Simulation summary

- cinnabar (HgS), +1.6% biaxial strain in the (11-20) plane: PBEsol+D3 average volume per atom 20.6 A^3/atom [lab value: unstrained HgS (P3221): volume = 23.55 Å³/atom (diffraction)]
- PdSn2 (space group Pnnm): hybrid DFT (HSE06) average volume per atom 22.5 A^3/atom [lab value: PdSn2 (I41/acd): volume = 21.37 Å³/atom (diffraction)]
- S (space group Cmcm), at 6 GPa: HSE06+D3 average volume per atom 19.4 A^3/atom [lab value: S (Fddd) at ambient pressure: volume = 25.52 Å³/atom (diffraction)]
- AgCu2PSe4 (space group I-42m): hybrid DFT (HSE06) average volume per atom 22.1 A^3/atom
- TiNb4 (space group Fmmm): DFT (r2SCAN) average volume per atom 17.8 A^3/atom
- Y2ScPt6Pd3 (space group C2/m): HISS average volume per atom 16.6 A^3/atom
- Hf2VPd2 (space group I4/mmm): DFT (r2SCAN) average volume per atom 17.6 A^3/atom
- CrNiP (space group P-62m): DFT (r2SCAN) average volume per atom 11.9 A^3/atom
- AgCuInGaTe4 (space group I-4): PET-OMAD-S (machine-learned potential) average volume per atom 29.9 A^3/atom
- Rh3Ga2Al (space group P4/mmm): AM05 average volume per atom 13.3 A^3/atom
- ScZr2MgN (space group P4/mmm), +1.6% biaxial strain in the (001) plane: HISS average volume per atom 18.5 A^3/atom
- Hg2Zn2S3Te (space group P3m1): DFT (LDA) average volume per atom 23.3 A^3/atom
- Be2Zn2TeS3 (space group Pm): SG4 average volume per atom 18.4 A^3/atom
- Cs2POF5 (space group I4mm): DFT (LDA) average volume per atom 18.0 A^3/atom
- NiSi2P3 (space group Imm2): hybrid DFT (HSE06) average volume per atom 17.1 A^3/atom
- InAl2PAs2 (space group Imm2): PET-MAD-S 1.6+D3(BJ) (machine-learned potential) average volume per atom 23.4 A^3/atom
- delafossite AgAlO2 (space group R-3m), -0.75% biaxial strain in the (10-10) plane: DFT (r2SCAN) average volume per atom 10.9 A^3/atom [lab value: unstrained AgAlO2 (P63/mmc): volume = 11.09 Å³/atom (diffraction)]
- TiSTe (space group C2/m): r²SCAN+rVV10 average volume per atom 24.5 A^3/atom
- CdMoN2 (space group P63mc): PET-OMat-S (machine-learned potential) average volume per atom 12.2 A^3/atom
- TaAu (space group P4/nmm): DFT (LDA) average volume per atom 16.9 A^3/atom
- ZnAlPTe (space group R3m): DFT (LDA) average volume per atom 23.3 A^3/atom
- wurtzite MgTe (space group P63mc): DFT-PBEsol average volume per atom 33.4 A^3/atom [lab value: volume = 32.42 Å³/atom (diffraction)]
- La2CoGa (space group R3m): DFT (r2SCAN) average volume per atom 24.8 A^3/atom
- KNbSe3 (space group R-3): DFT (r2SCAN) average volume per atom 29.2 A^3/atom
- RuRhGa2 (space group Fm-3m): CHGNet 0.3.0 (machine-learned potential) average volume per atom 14.0 A^3/atom
- BeZnHgTe3 (space group Cc): SevenNet-l3i5 (machine-learned potential) average volume per atom 29.4 A^3/atom
- Pt5Pd3 (space group R-3m): DFT (r2SCAN) average volume per atom 15.1 A^3/atom
- CsRbTeSe (space group P3m1): PET-OMAD-S (machine-learned potential) average volume per atom 43.1 A^3/atom
- Se4O9 (space group R-3), -2% biaxial strain in the (0001) plane: vdW-DF3-opt1 average volume per atom 12.0 A^3/atom
- HfZrRu2Sn2 (space group P-4m2): r²SCAN+SOC average volume per atom 21.1 A^3/atom
- MgNaAgSnS4 (space group I-4): PET-OMat-S (machine-learned potential) average volume per atom 25.5 A^3/atom
- Ba2PtAu (space group Amm2), at 3 GPa: DFT-PBEsol average volume per atom 28.1 A^3/atom